{"formula": "YScTa2O8", "sg": "P2", "case": "neutral Sc(Ta) (site 2 of 2), 24-site supercell", "xc": "HSE06", "computed largest eigenvalue gap in the neighborhood of the Fermi level [eV]": 4.263, "computed electronic gap between occupied and empty levels [eV]": 1.007, "net magnetic moment of the simulation cell (spin only) [Bohr magnetons]": 2, "maximum site-projected spin moment [Bohr magnetons]": 0.659}
{"formula": "zinc-blende CuCl", "sg": "F-43m", "case": "(110) surface, 16.9 Å film", "xc": "GLLB-SC", "computed VBM–CBM gap [eV]": 3.07, "lab value": "bulk CuCl (γ, F-43m): band gap = 3.39 eV"}
{"formula": "Rh3IrO8", "sg": "C2/m", "case": "neutral v(Rh) (site 2 of 2), 24-site supercell", "xc": "SCAN", "density of states within about 0.4 eV of the Fermi energy [states/eV per atom]": 0.641}
{"formula": "germanium(IV) oxide", "case": "(001)-cut slab, approx. thickness 7 Å, Hf instead of the outermost Ge", "xc": "PBE", "mean nearest-neighbour (NN) spacing [angstrom]": 1.903, "thickness between the outermost atoms [angstrom]": 5.979, "nearest-neighbour distance from a substitution site to the rest of the slab [angstrom]": 1.957}
{"formula": "Sc2Ge2Se3S2", "sg": "P-3m1", "xc": "HSE06", "remark": "doubtful: it includes the strain energy of another functional's geometry", "energy of mixing ΔE_mix (reference states: Sc2Ge2Se5 and Sc2Ge2S5, both in space group P-3m1) [meV per atom]": 18.46}
{"formula": "tetragonal strontium acetylide", "case": "neutral v(C), 48-atom host supercell, C-rich regime", "xc": "r2SCAN", "remark": "doubtful", "ΔE_f [eV]": 3.33}
{"formula": "ordered Hf0.5Zr0.5Si", "sg": "Pmc21", "case": "(010)-oriented surface, 15.9 Å thick", "xc": "r2SCAN", "remark": "doubtful: it includes the strain energy of another functional's geometry", "E_surf [J/m²]": 2.42}
{"formula": "ZrSeTe", "sg": "P-6m2", "xc": "PBE+D3(BJ)", "a [angstrom]": 3.748, "unit cell dimension c [angstrom]": 13.16}
{"formula": "TiOsP", "sg": "P31m", "case": "neutral v(P) (next to 3 Os and 6 Ti), 27-atom supercell, elemental reference states", "xc": "r2SCAN", "ΔE_f [eV]": 3.63}
{"formula": "zinc-blende SiGe", "sg": "F-43m", "xc": "r2SCAN", "volume [Å³/atom]": 21.5}
{"formula": "ordered Mg0.5Zn0.5O", "sg": "P3m1", "case": "neutral v(Zn), +1.5% biaxial (0001) strain, 36-atom supercell, elemental reference states", "xc": "PBEsol", "remark": "doubtful: it includes the strain energy of another functional's geometry", "ΔE_f [eV]": 6.20}
{"formula": "HgIn2", "sg": "I4/mmm", "case": "(100) surface, 5.1 Å film", "xc": "PBE", "density of states within about 0.2 eV of the Fermi energy [states/eV per atom]": 0.398}
{"formula": "CdTe", "sg": "P3m1", "case": "neutral Cd vacancy, 36-atom cell", "xc": "PBEsol", "remark": "doubtful", "net magnetic moment of the simulation cell (spin only) [Bohr magnetons]": 0.452, "maximum site-projected spin moment [Bohr magnetons]": 0.037}
{"formula": "CdGeCl6", "sg": "R3", "xc": "r2SCAN+rVV10", "computed VBM–CBM gap [eV]": 2.85}
{"formula": "GaAl2", "sg": "C2/m", "case": "(100)-oriented surface, 21.0 Å thick", "xc": "r2SCAN+D3(BJ)", "remark": "doubtful", "density of states within about 0.2 eV of the Fermi energy [states/eV per atom]": 0.364}
{"formula": "CdZn3S4", "sg": "P-43m", "xc": "PBEsol", "computed largest eigenvalue gap in the neighborhood of the Fermi level [eV]": 1.722, "computed electronic gap between occupied and empty levels [eV]": 1.722, "lab value": "Cd0.25Zn0.75S (alloy, P63mc): band gap = 3.2 eV (film, optical absorption)"}
{"formula": "LaRu3Si2", "sg": "P6/mmm", "case": "Ga(Si), with 25% gallium", "xc": "PBEsol", "density of states within about 0.4 eV of the Fermi energy [states/eV per atom]": 0.886}
{"formula": "Ga2BAsSb2", "sg": "Imm2", "xc": "PBEsol", "computed VBM–CBM gap [eV]": 0.00}
{"formula": "ordered Sc0.5In0.5N", "sg": "P3m1", "xc": "PBE", "ΔE_f [eV atom⁻¹]": -0.75}
{"formula": "Au2S", "sg": "Pn-3m", "xc": "PBE", "a [angstrom]": 5.365}
{"formula": "Y2Sc2InN5", "sg": "C2/m", "case": "(100)-oriented surface, 4.8 Å thick", "xc": "r2SCAN", "work function [eV]": 3.78}
{"formula": "La2NiSnO6", "sg": "P21/c", "case": "(010)-oriented surface, 5.8 Å thick", "xc": "PBE", "maximum site-projected spin moment [Bohr magnetons]": 1.461}
{"formula": "YSc2N3", "sg": "Immm", "case": "C(N) (site 2 of 2), with 16.7% carbon", "xc": "PBEsol", "computed electronic gap between occupied and empty levels [eV]": 0.000}
{"formula": "Mg", "sg": "R-3m", "case": "(10-11) surface, 11.0 Å film", "xc": "PBE", "mean nearest-neighbour (NN) spacing [angstrom]": 3.139, "vertical distance between the film's topmost and bottommost nuclei [angstrom]": 9.157, "separation of the closest pair of atoms [angstrom]": 3.135}
{"formula": "GaSc2N3", "sg": "P-3m1", "case": "(10-10) surface, 5.5 Å film", "xc": "PW91", "electron affinity χ [eV]": 3.44}
{"formula": "SrPbHfTiO6", "sg": "I-4", "xc": "SCAN", "remark": "doubtful: it includes the strain energy of another functional's geometry", "ΔE_f [eV atom⁻¹]": -3.16}
{"formula": "TiMoPd2Si4", "sg": "P4/mmm", "case": "Cd substituting for Pd (next to 2 Pd, 8 Si and 4 Ti), 1 in 8", "xc": "PBEsol", "density of states within about 0.4 eV of the Fermi energy [states/eV per atom]": 0.457}
{"formula": "As2SSeBr2", "sg": "P21/m", "xc": "r2SCAN+D3(BJ)-ATM", "electron band mass [m_0]": 0.37}
{"formula": "Ge2SiC", "sg": "Pmn21", "case": "(100)-oriented surface, 7.7 Å thick", "xc": "PBEsol", "E_surf [J/m²]": 1.41}
{"formula": "Ga3PAs2", "sg": "Imm2", "case": "(100)-oriented surface, 5.9 Å thick", "xc": "HSE06@PBE", "E_vac − E_VBM [eV]": 5.50}
{"formula": "GeSi2N4", "sg": "P21/m", "xc": "GLLB-SC", "computed VBM–CBM gap [eV]": 5.74}
{"formula": "YLu3O6", "sg": "R3", "xc": "PBEsol", "ΔE_f [eV atom⁻¹]": -3.55}